Calculated properties

CdZn$_7$S$_6$Te$_2$ (space group No. 156) | PBEsol | shear modulus (Hill average) 27.93 GPa | Young's modulus (Hill average) 73.39 GPa | elastic constant C11 104.6 GPa | elastic constant C12 48.21 GPa | elastic constant C13 40.58 GPa
Cs$_2$CaI$_3$Cl (space group No. 71) | HSE06 | mean distance from Cl to its nearest neighbour 2.708 Å
TiPdP (space group No. 62), (0 0 1) surface plane, 7.3 Å slab | HSE06 (remark: doubtful: it includes the strain energy of another functional's geometry) | surface energy 1.76 J/m2
ordered MoS$_{1.75}$Te$_{0.25}$ (space group No. 8), neutral Te on the S site (site 5 of 7), 24-atom supercell, elemental reference states | LDA (remark: doubtful: it includes the strain energy of another functional's geometry) | defect formation energy 1.32 eV
NaCl-type PuS | PBEsol+SOC | net moment 2.42 μB/atom
post-perovskite MgGeO3 (space group Cmcm), Ga substituting for Mg, 1 in 6 | N12 (remark: doubtful) | net spin moment of the cell 0.332 μB | largest spin moment on one atom 0.125 μB
FePt3 (space group P4/mmm), Ir substituting for Fe, 1 in 8 | PBEsol | density of states within about 0.4 eV of the Fermi level 1.026 states/eV per atom | spin polarisation near the Fermi level -4.05 % | net spin moment of the cell 4.308 μB | largest spin moment on one atom 3.301 μB
CaCoOS (space group No. 36) | Hartree-Fock | largest spin moment on one atom 2.713 μB; vs experiment: CaCoOS (P63mc): ordered moment 2.72 μB (for Co, 8 K, neutron powder diffraction)
La$_4$AgPdNi$_6$As$_8$ (space group No. 121) | MACE-MPA-0 (machine-learned potential) | shear modulus (Hill average) 40.30 GPa | Young's modulus (Hill average) 106.5 GPa | highest zone-centre vibration of the computed cell 207.4 cm⁻¹ | energy of mixing from La2PdNi3As4 and La2AgNi3As4 in the P-4m2 structure 1.385 meV/atom | Poisson's ratio (Hill average) 0.321 | longitudinal speed of sound in a polycrystal 4.406 km/s
CsRb$_3$Cd$_2$Sn$_2$ (space group No. 6) | B1WC | theoretical widest gap near the Fermi level 0.894 eV | theoretical gap between filled and empty levels 0.894 eV
TiNiAl$_2$ (space group No. 156), Pt on the Ni site, substituted fraction x = 1/9 | r2SCAN | density of states within about 0.4 eV of the Fermi level 0.611 states/eV per atom
LaAt$_3$, Se on the At site (2-fold site) in a sheet, substituted fraction x = 1/24 | PBEsol (remark: doubtful) | work function 5.37 eV
Cs$_3$H$_2$F (space group No. 139), (1 1 0) surface plane, 9.2 Å slab | PBEsol | electron affinity 0.64 eV
AgHS (space group No. 39), sheet, 4L | r2SCAN+rVV10 | ionization energy 5.42 eV
Cd3ZnSe2Te2 (space group Amm2), neutral Zn vacancy, 32-atom cell, from the pure elements | LDA (remark: doubtful: it includes the strain energy of another functional's geometry) | defect formation energy 2.50 eV
Pb5SnS5Se (space group Pm), neutral S vacancy (site 3 of 5), 24-atom cell, from the pure elements | LDA (remark: doubtful: it includes the strain energy of another functional's geometry) | defect formation energy 2.44 eV